Q: What does GGA-PBEsol give for the (010) surface plane of AlGaIn2P4 [#8] (t_film = 10.0 Å)?
A: The electron affinity is 4.39 eV.

Task: estimate the GGA-PBE result for Sn substituting for Bi in LuBiAl2O6 [R3] (1 in 4).
Answer: net spin moment of the cell 0.999 μB and largest spin moment on one atom 0.341 μB

Task: estimate the PBE0@PBE result for the (100) surface plane of rutile-type silicon dioxide (t_film = 16.9 Å).
Answer: ionization potential 10.31 eV
In experiments on SiO2 (amorphous), the ionisation energy is 9.4 eV.

Task: estimate the GGA-PBEsol result for Al2Ga [#15].
Answer: formation energy 0.02 eV/atom

Q: What does GGA-PBEsol give for Eu2SeS [#123]?
A: The largest spin moment on one atom is 6.554 μB and the energy of mixing from EuS and EuSe in the Fm-3m structure is 18.82 meV/atom.

Task: estimate the SevenNet-0 (machine-learned potential) result for niobium mononitride [#109].
Answer: shear modulus (Hill average) 144.2 GPa, Young's modulus (Hill average) 374.5 GPa, elastic constant C11 558.5 GPa, elastic constant C12 214.7 GPa, elastic constant C13 195.2 GPa and elastic constant C33 470.6 GPa
Measurements on NbN (hexagonal epsilon-NbN, P63/mmc) find a shear modulus of 200.5 GPa (ceramic, 300 K, ultrasonic interferometry). Measurements on NbN (hexagonal) find a Young's modulus of 480 GPa.

Task: estimate the GGA-PBEsol result for a neutral V_In center (next to 10 In and 2 Sn) in SnIn5 [#155] (+2% biaxial strain in the (0001) plane, 24-atom supercell).
Answer: density of states within about 0.4 eV of the Fermi level 0.516 states/eV per atom

Task: estimate the GGA-PBE result for SnZrSi2O8 [#71].
Answer: mean distance from Zr to its 6 nearest neighbours 2.077 Å

Q: What does GGA-PBEsol give for monoclinic GaAlO3?
A: The formation energy is -2.47 eV/atom.

Task: estimate the r2SCAN+rVV10 result for the (001) surface plane of potassium metal [#229] (t_film = 15.6 Å).
Answer: work function 2.22 eV
Experiment gives K (bcc, Im-3m) a work function of 2.22 eV (photoelectric).

Task: estimate the PBE+D3(BJ) result for an I_S center in Sn3SSe5 [#156] (1 in every 4 substituted).
Answer: lattice constant a 3.826 Å, lattice constant c 18.38 Å, mean distance from the doped site to its 3 nearest neighbours 3.050 Å and change in volume per atom 2.689 %

Task: estimate the PBE0@PBE result for Sn3SiS4Se4 [#1].
Answer: calculated band gap 3.22 eV

Task: estimate the LDA result for a neutral Mo_i center in 2H-molybdenum disulphide [#194] (24-atom supercell, S-rich conditions) (remark: doubtful: it includes the strain energy of another functional's geometry).
Answer: formation energy 5.62 eV

Q: What does HSE give for the (110) surface plane of niobium phosphide [#109] (t_film = 4.7 Å)?
A: The work function is 4.62 eV.

Q: What does HSE06@PBE give for a neutral V_O center (site 1 of 3) in Sn3GeO8 [#12] (cell size N_atoms = 36)?
A: The calculated widest gap near the Fermi level is 1.811 eV and the calculated gap between filled and empty levels is 1.811 eV.

Q: What does GGA-PBEsol give for the (100) surface plane of Ga3As2Sb [#44] (t_film = 6.2 Å)?
A: The mean distance to the nearest neighbour is 2.490 Å, the distance between the film's outermost nuclei is 4.787 Å and the shortest distance between two atoms is 2.443 Å.

Task: estimate the PBEsol+U result for the (100) surface plane of aluminium vanadate [#119] (t_film = 7.4 Å) (remark: doubtful: it includes the strain energy of another functional's geometry).
Answer: surface energy 0.54 J/m2

Task: estimate the GGA-PBE result for a neutral Cd vacancy (next to 3 S and 1 Se) in Cd4SSe2Te [P3m1] (32-atom cell).
Answer: mean outward shift of the defect site's first shell of neighbours -0.035 Å and largest shift of a host atom 0.262 Å

Task: estimate the PET-OMat-S+D3(BJ) (machine-learned potential) result for a Pb_Ti center in a sheet of titanium tribromide (1 in every 8 substituted).
Answer: substitution energy 1.53 eV

Task: estimate the GGA-PBEsol result for the (110) surface plane of MoIrO5 [#38] (t_film = 4.1 Å).
Answer: surface energy 0.78 J/m2

Q: What does GGA-PBE give for the (11-20) surface plane of vanadium mononitride [#186] (t_film = 7.4 Å) (remark: doubtful: it includes the strain energy of another functional's geometry)?
A: The surface energy is 1.45 J/m2.

Task: estimate the r²SCAN result for a neutral V_Rh center in Pb2Rh [#140] (24-atom supercell, Rh-rich conditions) (remark: doubtful: it includes the strain energy of another functional's geometry).
Answer: formation energy 0.37 eV

Task: estimate the SCAN result for a Ge_Ga center in GaV6Si [#200] (1 in every 4 substituted) (remark: doubtful: it includes the strain energy of another functional's geometry).
Answer: substitution energy -0.65 eV

Task: estimate the GGA-PBEsol result for the (0001) surface plane of α-quartz germania [#154] (t_film = 11.4 Å).
Answer: electron affinity 4.96 eV

Task: estimate the GGA-PBEsol result for θ-tantalum mononitride.
Answer: lattice constant a 2.926 Å and lattice constant c 2.873 Å
Experimentally, it has a = 2.938, c = 2.883 Å (diffraction).

Q: What does RPBE+D3 give for CdMgCl2Br2 [#8] (remark: doubtful: it includes the strain energy of another functional's geometry)?
A: The formation energy is -1.41 eV/atom.

Q: What does GGA-PBEsol give for a Ru_Fe center in Fe4LaSb12 [#204] (12.5% Ru doping)?
A: The net spin moment of the cell is 1.577 μB and the largest spin moment on one atom is 0.317 μB.

Q: What does optB86b-vdW give for a nanosheet of HfSeTe [#156] (2-layer)?
A: The cleavage energy is 0.38 J/m2.

Task: estimate the PBE+D3(BJ) result for Ga4In2Se3S3 [#8].
Answer: volume 24.5 Å³/atom

Task: estimate the GGA-PBE result for the (100) surface plane of Ru2YSi2 [#139] (t_film = 4.1 Å) (remark: doubtful: it includes the strain energy of another functional's geometry).
Answer: surface energy 2.17 J/m2

Task: estimate the GLLB-SC result for a thin film exposing the (10-10) face of zinc(II) oxide (film thickness ~11 Å).
Answer: calculated band gap 2.45 eV

Task: estimate the GGA-PBE result for S substituting for O in AgO [P42/mmc] (1 in 16).
Answer: lattice constant a 3.322 Å, lattice constant c 5.610 Å, mean distance from the doped site to its 4 nearest neighbours 2.354 Å and change in volume per atom 2.690 %